DFT results

an estimate of Eu²⁺'s light (r²SCAN+U ΔSCF and a learned potential's force constants, scaled to measurement) gives SrCa2(OH)F5 in R-3m an estimated photon energy of the 5d–4f luminescence of divalent europium of 2.12 eV.